Simulation summary

compound, symmetry, system, method, result, experimental value
MgPt4Sn7, P-43m, (110) surface, r2SCAN, E_surf 0.79 J/m^2, -
orthorhombic GeSbTe, Imm2, -, r2SCAN+rVV10, total magnetic moment per atom 0.00 μ_B/atom, -
orthorhombic LiTlO, Pnma, -, r2SCAN, enthalpy of formation -1.25 eV atom⁻¹, -
Cu3TaTe4, P-43m, -, r2SCAN+rVV10, modulus of elasticity in shear 25 GPa; Young's modulus 61 GPa, -
trigonal MgAl28O42, P3, -, HSE06, theoretical electronic band gap 4.44 eV, -
monoclinic MoB2O6, P2/c, -, r2SCAN, enthalpy of formation -2.28 eV atom⁻¹, -
Ti9Ta11Sn2Ge6C16, R-3m, -, PBEsol, density 9.77 g cm⁻³; energy above the convex hull of competing phases 27 meV per atom; DOS at the Fermi level 0.32 per eV per atom, -
MgBeP4O12, C2221, (100) surface, r2SCAN, E_surf 0.88 J/m^2, -
(001) tetragonal Ti5Pd25Te8 surface, I4/m, -, PBEsol, work function Φ 4.43 eV, -
hexagonal ScCuGe, P-62m, -, r2SCAN, total magnetic moment per atom 0.00 μ_B/atom, -
monoclinic CsCu2PaSe4, C2/m, -, an optimally tuned hybrid (PBE-based), tuned percentage of short-range HF exchange 30.4 %; WF spread Ω for the orbital used to tune the hybrid 2.89 Å², -
orthorhombic CsLiUSe3, Cmcm, -, r2SCAN+rVV10, highest magnetic moment on any atom 1.99 μB; saturation magnetisation μ_0M_s 0.00 T; ferromagnetic stabilization energy relative to the lowest competing magnetic order -19 meV per magnetic atom, -
CrRh2Se4, C2/m, (20-1) surface, r2SCAN, DFT-r2SCAN adsorption energy of atomic hydrogen -0.09 eV; DFT-r2SCAN adsorption energy of atomic oxygen 1.63 eV; r2SCAN adsorption energy of H relative to that of O -1.72 eV, -
Nb (niobium), -, (110) facet, r2SCAN, work function Φ 4.58 eV, work function 4.63 eV ((110) face)
triclinic BiTaO4 (bismuth tantalate), P-1, (010) facet, r2SCAN, E_surf 0.67 J/m^2, -
hexagonal ZrNi5, P6/mmm, -, r2SCAN, modulus of elasticity in shear 92 GPa; Young's modulus 240 GPa, "ZrNi5 (F-43m): Young's modulus 250.2 GPa (polycrystal, film, nanoindentation)"